{"formula": "NaMg14Nb", "sg": "P-6m2", "case": "-1.5% biaxial strain in the (11-20) plane", "xc": "PET-OMAD-S (machine-learned potential)", "E_strained − E_unstrained [meV atom⁻¹]": 2.550, "average in-plane stress (tensile positive) [GPa]": -1.220}
{"formula": "tetragonal ordered Hf0.5Zr0.5N", "sg": "P4/mmm, #123", "xc": "PBE", "Debye temperature from elastic constants [K]": 554.4}
{"formula": "delafossite CuAlO2", "sg": "R-3m", "xc": "PBE", "elastic stiffness coefficient c33 [GPa]": 528.2, "elastic stiffness coefficient c44 [GPa]": 37.95, "Poisson's ratio (Hill)": 0.297, "speed of sound (longitudinal, polycrystalline) [km s⁻¹]": 7.422, "S-wave velocity of the polycrystalline material [km s⁻¹]": 3.990, "Debye temperature from elastic constants [K]": 610.3}
{"formula": "cubic Zn3Ni4Mn6", "sg": "I-43m, #217", "xc": "PBE", "cell length a [angstrom]": 8.837}
{"formula": "orthorhombic GaCa", "sg": "Cmcm, #63", "xc": "PBE", "near-Fermi-level density of states (DOS, window half-width ≈ 0.2 eV) [states/eV per atom]": 0.529, "free-carrier plasma energy averaged over all directions [eV]": 4.067, "ρ_0λ averaged over transport directions [10⁻¹⁶ Ω m²]": 17.83}
{"formula": "Ti3NbN4", "sg": "Cmmm", "xc": "PET-OMAD-S (machine-learned potential)", "B_0 [GPa]": 267}
{"formula": "trigonal GaInSSe", "sg": "P-3m1, #164", "case": "under biaxial strain of +1.2% in the (0001) plane", "xc": "PBE+D3(BJ)", "ε_zz (z normal to the (0001) plane) [%]": -0.767}
{"formula": "SnS", "case": "sheet, -0.75% biaxial strain in its plane", "xc": "HSE03", "E_vac − E_CBM [eV]": 3.0}
{"formula": "1T-palladium ditelluride", "case": "[1-100] axis strained uniaxially by -2%", "xc": "PBEsol", "lowest q = 0 optical phonon frequency ν_opt (minus sign if imaginary) [cm^-1]": 75.18}
{"formula": "rhombohedral trinickel tellurate", "sg": "R3, #146", "lab value": "ordered moment 2.03 μB (for Ni, neutron powder diffraction)", "xc": "LDA", "largest local magnetic moment (spin contribution) [μB]": 1.385}
{"formula": "monoclinic magnesium metasilicate", "sg": "Cm, #8", "lab value": "MgSiO3 (Pbca): volume 10.42 Å³/atom (diffraction)", "xc": "PBE", "V/N [Å³ per atom]": 11}
{"formula": "hexagonal SbVSe4", "sg": "P-6m2, #187", "xc": "PBE+D2", "total magnetic moment per atom [μB/atom]": 0.1}
{"formula": "orthorhombic NiFeB2", "sg": "Pmc2_1, #26", "case": "[010] axis strained uniaxially by +1.6%", "xc": "PBEsol", "longest center-to-vertex distance in the B coordination polyhedron [angstrom]": 2.163, "avg. transverse strain ε_T [%]": -0.501}
{"formula": "ZrSiO4", "sg": "P-421m", "lab value": "ZrSiO4 (zircon, I41/amd): formation enthalpy -2034.2 kJ/mol, or -3.5138 eV/atom (298.15 K)", "xc": "PBE", "ΔH_f [eV per atom]": -2.8}
{"formula": "NiCoSi2", "sg": "P21", "xc": "SevenNet-0 (machine-learned potential)", "ΔH_f [eV per atom]": -0.6}
{"formula": "rhombohedral Be2CsBO3F2", "sg": "R32, #155", "xc": "PBE", "static ε_r": 5}
{"formula": "orthorhombic NbLiSO", "sg": "Pmm2, #25", "xc": "PBEsol", "near-Fermi-level density of states (DOS, window half-width ≈ 0.2 eV) [states/eV per atom]": 0.312, "Fermi velocity averaged over the Fermi surface [10⁵ m/s]": 2.954}
{"formula": "KBi2", "sg": "Fd-3m", "xc": "revPBE", "remark": "doubtful", "near-Fermi-level density of states (DOS, window half-width ≈ 0.2 eV) [states/eV per atom]": 0.622}
{"formula": "rhombohedral ordered Sn0.1Si0.4Ge0.5", "sg": "R3m, #160", "case": "under biaxial strain of +2% in the (11-20) plane", "xc": "MACE-MPA-0 (machine-learned potential)", "V/N [Å³ per atom]": 24}
{"formula": "YLuSi2O7", "sg": "C2/m", "case": "-1.5% biaxial strain in the (100) plane", "xc": "PBEsol", "electron effective mass [m_0]": 0.48}
{"formula": "tetragonal GeBiSbS4", "sg": "I-4m2, #119", "xc": "PBE", "lowest q = 0 optical phonon frequency ν_opt (minus sign if imaginary) [cm^-1]": -189.2}
{"formula": "trigonal RuWN2", "sg": "P3m1, #156", "case": "P = 10 GPa", "xc": "CHGNet 0.3.0 (machine-learned potential)", "remark": "doubtful: it relaxed to a cell whose proportions differ from the given one's by over 8%", "V/N [Å³ per atom]": 11}
{"formula": "monoclinic Hf3CeSi4", "sg": "Pm, #6", "case": "[100] axis strained uniaxially by -1%", "xc": "r2SCAN", "longest center-to-vertex distance in the Ce coordination polyhedron [angstrom]": 3.052, "avg. transverse strain ε_T [%]": 0.260}
{"formula": "rock-salt rubidium chloride", "sg": "Fm-3m, #225", "lab value": "volume 35.60 Å³/atom (diffraction)", "xc": "PBE", "V/N [Å³ per atom]": 38}
{"formula": "tetragonal Ga2PdPt", "sg": "P4/mmm, #123", "case": "at the lattice parameters of PtNiGa2", "xc": "PBEsol", "remark": "without LO-TO splitting", "top zone-centre optical mode [cm^-1]": 240}
{"formula": "δ-WN", "sg": "P-6m2", "lab value": "formation enthalpy -24.5 kJ/mol (δ, WC-type, 298 K)", "xc": "PBE", "ΔH_f [eV per atom]": -0.1}
{"formula": "hexagonal ordered Hg0.5Zn0.5S", "sg": "P6_3mc, #186", "case": "[1-100] axis strained uniaxially by +1.5%", "xc": "PBE+D3(BJ)", "electron effective mass [m_0]": 0.09}
{"formula": "InGa3As4", "sg": "Amm2", "case": "+4.5% biaxial strain in the (001) plane, other dimensions held", "xc": "r2SCAN", "remark": "without LO-TO splitting", "top zone-centre optical mode [cm^-1]": 230}
{"formula": "α-gallia", "case": "P = 6 GPa", "xc": "PBE", "change in cell volume [%]": -2.793}
{"formula": "rhombohedral CuK5Sb2", "sg": "R-3m, #166", "case": "under biaxial strain of +2.4% in the (0001) plane", "xc": "vdW-DF-cx", "electron effective mass [m_0]": 0.19}
{"formula": "hexagonal NbWCN", "sg": "P-6m2, #187", "xc": "WC", "V/N [Å³ per atom]": 12}
{"formula": "orthorhombic NiCaNa2F7", "sg": "Ima2, #46", "xc": "PBE+U", "total magnetic moment per atom [μB/atom]": 0.3}